formula	symmetry	system	theory	calculated minimum direct band gap [eV]	observed
trigonal Ga4NP3	P3m1	-	r²SCANh	0.226	-
tetragonal CI4	I-42m	-	rev-vdW-DF2	0.679	-
tetragonal BaLa2MgS5	I4/mcm	+2% uniaxial strain along [110], other dimensions held	DFT-HSE06	2.357	-
monoclinic Cu2GeS3	Cc	-1% biaxial strain in the (100) plane	DFT-HSE06	1.516	unstrained Cu2GeS3 (Cc): band gap 1.65 eV (powder, 295 K, quantum-efficiency edge)
SrZrO3	R-3c	-	DFT-PBEsol	3.720	-
trigonal CaPAsO6	P312	-	DFT-HSE06	6.759	-
Sr3CaHg4O8	Pm	-	vdW-DF2	0.641	-
chalcopyrite CdSiP2	-	-	HSE12s	1.973	smallest direct gap 2.75 eV (chalcopyrite, 300 K, electroreflectance)